Simulation summary

1. Sn5S9Se, two-dimensional (2D) nanosheet: HSE06@PBE calculated minimum direct energy gap 1.936 eV
2. Al3PAs2 [P3m1]: PBE+D3 calculated minimum direct energy gap 2.163 eV
3. Cd4ZnSe5 [I-4m2], ε_[001] = +1.6%, uniaxial: WC calculated minimum direct energy gap 0.401 eV
4. Pb2ZrTiO6 [P4mm]: LDA calculated minimum direct energy gap 1.958 eV
5. InTe [P-6m2]: HSE06@PBE calculated minimum direct energy gap 0.723 eV; vs experimental value: InTe (tetragonal TlSe-type, I4/mcm): band gap 0.4 eV (77 K, scanning tunnelling spectroscopy)
6. Ge3C5 [Cm]: HSE06@PBE (remark: doubtful: the step to a band edge, which was taken from another method's bands, may not hold here) calculated minimum direct energy gap 0.909 eV
7. CsPbI3 [Pm-3m]: r2SCAN calculated minimum direct energy gap 1.694 eV
8. SnC [P63mc]: PBE0@PBE calculated minimum direct energy gap 2.296 eV
9. Sb2O3 [P-3m1]: PBE+D3(BJ) calculated minimum direct energy gap 0.709 eV; vs experimental value: Sb2O3 (orthorhombic, Pccn): optical gap 3.3 eV
10. β-GaS [P6_3/mmc], uniaxial [1-100] strain of +1.5%, laterally clamped: HSE06@PBE calculated minimum direct energy gap 2.381 eV; vs experimental value: unstrained GaS (hexagonal, P63/mmc): smallest direct gap 3.05 eV
11. In2GaAl2P5 [R3m]: vdW-DF2 calculated minimum direct energy gap 1.115 eV
12. Li4TaBiV2O12 [R3], (0001) in-plane biaxial strain of +1.6%: r2SCANh calculated minimum direct energy gap 2.675 eV
13. calcite-type CdCO3, (10-10) in-plane biaxial strain of -0.75%: MS2 calculated minimum direct energy gap 4.035 eV
14. Cs3AgO [P6_3/mmc]: mBJ calculated minimum direct energy gap 2.061 eV
15. α-LiAlO2 [R-3m], +1% uniaxial strain along [0001], other dimensions held: PBEsol calculated minimum direct energy gap 6.400 eV
16. Al3B5N8 [Pmm2], at 8 GPa: PBE calculated minimum direct energy gap 2.725 eV